[DFT (r2SCAN)] SnPbS2 [No. 47], neutral vacant S site (Va_S) (next to 6 Pb), 24-atom cell: mean outward shift of the defect site's first shell of neighbours = -0.087 Å, largest shift of a host atom = 0.094 Å
[DFT (LDA)] (010) Ga2NP surface [No. 8], 8.8 Å film: theoretical smallest direct gap = 0.530 eV
[PET-OMat-S (machine-learned potential)] B1 lanthanum nitride: volume = 18.7 Å³/atom; vs measured: volume 18.50 Å³/atom (diffraction)
[r2SCAN+D3(BJ)-ATM] ordered Si0.5Sn0.5 [No. 119]: density of states within about 0.4 eV of the Fermi level = 0.074 states/eV per atom
[DFT (PBEsol)] ordered Ba2.5Ca0.5Mg2 [No. 123], Al on the Mg site (Al_Mg) (site 2 of 2), 1 in 16: substitution energy = -0.12 eV
[MACE-MPA-0 (machine-learned potential)] ZnO [R3m], neutral H interstitial, 32-atom cell, O-rich: defect formation energy = 0.84 eV
[rev-vdW-DF2] rutile-type tungsten dioxide (remark: doubtful): density of states within about 0.2 eV of the Fermi level = 0.259 states/eV per atom
[BEEF-vdW] FeBiSbF8 [Cm]: theoretical band gap = 0.48 eV